Q: What does DFT (r2SCAN) give for orthorhombic MgZn₂Te₃ [Imm2, No. 44] (biaxially strained by +2% in the (001) plane)?
A: The calculated direct gap Eg,dir is 1.951 eV.

Task: estimate the revPBE result for a 2D slab of Mg₂GeSe₆S.
Answer: CBM depth below vacuum 4.48 eV

Task: estimate the DFT-PBEsol result for a sheet of CoNiO4 (+2% uniaxial strain along a shortest lattice vector, other dimensions held).
Answer: magnetic moment per atom 0.17 μB/atom

Task: estimate the MACE-MPA-0 (machine-learned potential) result for tetragonal ordered Zr₀.₂₅Ti₀.₇₅Se₂ [P-4m2, No. 115] (biaxially strained by +2% in the (100) plane).
Answer: volume 25.4 A^3/atom

Task: estimate the DFT-PBEsol result for hexagonal IrCu [P-6m2, No. 187] (under uniaxial strain of -0.75% in the [1-100] direction).
Answer: a-axis length 2.642 Å, unit-cell edge length c 4.282 Å, mass per unit volume 16.32 g cm⁻³, average nearest-neighbor distance 2.631 Å, minimum first-shell distance around Cu 2.631 Å and maximum first-shell bond length around copper 2.663 Å

Task: estimate the PBE0 result for cubic ordered Sn₀.₅Si₀.₅O₂ [F-43m, No. 216].
Answer: calculated band-gap energy 5.63 eV

Task: estimate the DFT (r2SCAN) result for Ba2CaNb3O9 [Cmmm].
Answer: calculated band-gap energy 0.00 eV

Q: What does DFT (LDA) give for tetragonal BaAg₂Se₂ [I4/mmm, No. 139]?
A: The volume is 23.4 A^3/atom.

Task: estimate the DFT-PBEsol result for SnZn4S5 [I-4m2] (remark: doubtful).
Answer: hole effective mass (harmonic mean over directions) 1.542 m₀

Task: estimate the DFT (r2SCAN) result for monoclinic ordered IrSi₀.₂₅Ge₀.₇₅ [Pm, No. 6] (lattice fixed to that of Ni₄SiGe₃).
Answer: average nearest-neighbor distance 2.359 Å and mean Ir-site bond distance (CN = 10) 2.546 Å

Q: What does DFT-PBE give for rhombohedral CaGa₂As₂ [R-3m, No. 166] (under uniaxial strain of -2% in the [11-20] direction)?
A: The energy relative to the unstrained structure is 2.995 meV per atom and the σ (uniaxial, tension positive) is -1.948 GPa.

Task: estimate the DFT-PBEsol result for monoclinic ordered NbAs₀.₅P₀.₅ [Cm, No. 8] (uniaxial [001] strain of +2%, laterally clamped).
Answer: density of states N(E) averaged over approximately EF ± 0.4 eV 0.278 states/eV per atom, energy relative to the unstrained structure 6.011 meV per atom and σ (uniaxial, tension positive) 6.055 GPa

In the lab, ZnS (8-layer polytype, P63mc) shows a volume of 19.71 Å³/atom (diffraction).
Task: estimate the DFT-PBE result for hexagonal ZnS [P6₃/mmc, No. 194].
Answer: volume 16.8 A^3/atom

Q: What does DFT-PBE give for orthorhombic TiSi₂O₆ [C222, No. 21]?
A: The hole effective mass (harmonic mean over directions) is 2.149 m₀.

Task: estimate the DFT-PBEsol result for GeSi3 [P-4m2].
Answer: calculated band-gap energy 0.25 eV

Task: estimate the DFT-PBEsol result for SrZrPd4Ga4 [P4mm] (-4.5% biaxial strain in the (001) plane, other dimensions held).
Answer: density of states N(E) averaged over approximately EF ± 0.2 eV 0.550 states/eV per atom

Q: What does DFT-PBEsol give for rhombohedral NiAg [R-3m, No. 166]?
A: The mass per unit volume is 10.22 g cm⁻³, the average nearest-neighbor distance is 2.660 Å, the a-axis length is 2.690 Å, the unit-cell edge length c is 12.96 Å and the minimum pair distance r_min around Ag sites is 2.660 Å.

Q: What does DFT-PBEsol give for a 2D slab of BSb (in-plane strain: +1%, biaxial)?
A: The average nearest-neighbor distance is 2.158 Å, the z_max − z_min of the atomic positions is 0.000 Å, the minimum first-shell distance around Sb is 2.158 Å and the maximum first-shell bond length around antimony is 2.158 Å.

Task: estimate the DFT (r2SCAN) result for tetragonal Re₂MoO₉ [I4/mmm, No. 139] (I4/mmm configuration, 67% heteroatomic pairs).
Answer: density of states N(E) averaged over approximately EF ± 0.4 eV 0.187 states/eV per atom

Q: What does SevenNet-l3i5 (machine-learned potential) give for LiNbO3-type ZnGeO₃?
A: The enthalpy of formation is -1.48 eV atom⁻¹.

Q: What does DFT-PBE give for BC2N [P2221] (at 4 GPa) (remark: without LO-TO splitting)?
A: The maximum zone-center phonon frequency (no LO-TO splitting) is 1238 1/cm.

Task: estimate the rSCAN result for rhombohedral GaAlO₃ [R-3, No. 148] (remark: doubtful: it includes the strain energy of another functional's geometry).
Answer: enthalpy of formation -2.68 eV atom⁻¹

Task: estimate the DFT-PBE result for LaS [Fm-3m] (on the lattice of YS).
Answer: density of states N(E) averaged over approximately EF ± 0.2 eV 0.463 states/eV per atom, mean magnitude of the group velocity on the Fermi surface 8.160 10⁵ m/s, Drude ħω_p (rms average over x, y and z) 6.588 eV and ρ0λ averaged over transport directions 9.903 10⁻¹⁶ Ω m²

Measurements on Al2O3 (C2/m) at ambient pressure find a volume of 9.37 Å³/atom (diffraction).
Task: estimate the rigid-ion Morse (force field) result for theta-Al₂O₃ (under an applied pressure of 2.5 GPa).
Answer: volume 8.8 A^3/atom

Q: What does AM05 give for CaIn2Sn [P4/mmm]?
A: The calculated band-gap energy is 0.00 eV.

Task: estimate the DFT-PBEsol result for MgCd4S5 [I-4].
Answer: volume 24.4 A^3/atom

Q: What does DFT-PBE give for RhCoCuAl [F-43m]?
A: The density of states N(E) averaged over approximately EF ± 0.2 eV is 1.054 states/eV per atom, the mean magnitude of the group velocity on the Fermi surface is 2.401 10⁵ m/s, the electron spin polarization in an energy window around EF is -76.83 % and the maximum local spin moment is 0.997 μ_B.

Q: What does DFT-PBE give for In2Al2P3As [R3m] (-3.6% biaxial strain in the (0001) plane)?
A: The volume is 22.9 A^3/atom.

Q: What does DFT-PBEsol give for tetragonal Ge₂SiN₄ [I-42d, No. 122] (+2% equibiaxial strain in (001), other strain components zero)?
A: The calculated band-gap energy is 2.13 eV.

In the lab, SnO2 (P42/mnm) shows a band gap of 3.8 eV (rutile, powder, UV-vis-NIR diffuse reflectance).
Task: estimate the HSEsol result for rutile SnO₂ [P4₂/mnm, No. 136].
Answer: calculated band-gap energy 2.64 eV

Task: estimate the DFT-PBEsol result for TiMn₂ Laves phase (biaxially strained by +2% in the (0001) plane).
Answer: density of states N(E) averaged over approximately EF ± 0.4 eV 1.374 states/eV per atom

Task: estimate the PET-OMat-S (machine-learned potential) result for tetragonal ordered HgS₀.₂Te₀.₈ [I4/mmm, No. 139] (remark: without LO-TO splitting).
Answer: maximum zone-center phonon frequency (no LO-TO splitting) 153 1/cm